DFT results

rutile O2Sn, +2% biaxial strain in the (001) plane by PBE+D3(BJ) => volume 13.0 Å³/atom; vs measured: unstrained O2Sn (P42/mnm): volume 11.92 Å³/atom (diffraction)
Ga [I-43d], +3% uniaxial strain along [110] by PET-OMat-S (machine-learned potential) => volume 19.0 Å³/atom; vs measured: unstrained Ga (Cmcm): volume 18.63 Å³/atom (220 K, diffraction)
A15 GaV3 [Pm-3n], at 8 GPa by MACE-MPA-0 (machine-learned potential) => volume 12.8 Å³/atom
CSi4Sn3 [Pm] by PBEsol => volume 21.6 Å³/atom
HfO5W [Pm], +2% biaxial strain in the (100) plane by PBE => volume 14.4 Å³/atom
Ta2O5 [Cmmm], -3% biaxial strain in the (001) plane by PET-OMAD-S (machine-learned potential) => volume 13.0 Å³/atom; vs measured: unstrained Ta2O5 (Pmmm): volume 12.73 Å³/atom (diffraction)
zinc-blende BiGa by PET-OMAD-S (machine-learned potential) => volume 31.6 Å³/atom
Si6TaTiV [P2], -2% biaxial strain in the (001) plane by SCAN => volume 13.2 Å³/atom
LaRu2Ge2 [I4/mmm] by PET-OMat-S (machine-learned potential) => volume 19.1 Å³/atom
L12 FePd3, -1.2% biaxial strain in the (001) plane by MEAM (force field) => volume 14.1 Å³/atom
As2Pd2Sr [I4/mmm] by rev-vdW-DF2 => volume 20.4 Å³/atom
HfMo2N4Zr [Pmm2], +2% biaxial strain in the (001) plane by r2SCAN => volume 11.2 Å³/atom
CoAg2Al [P3m1], at 10 GPa by LDA => volume 13.4 Å³/atom
Ga2AlPAs2 [P3m1], +1.5% biaxial strain in the (11-20) plane by LDA => volume 21.9 Å³/atom
N7Ti6Zr [C2/m], -0.8% biaxial strain in the (001) plane by r2SCAN => volume 9.8 Å³/atom
Cs2Sn2Cl3Br3 [P4mm] by PET-OMat-S (machine-learned potential) => volume 38.7 Å³/atom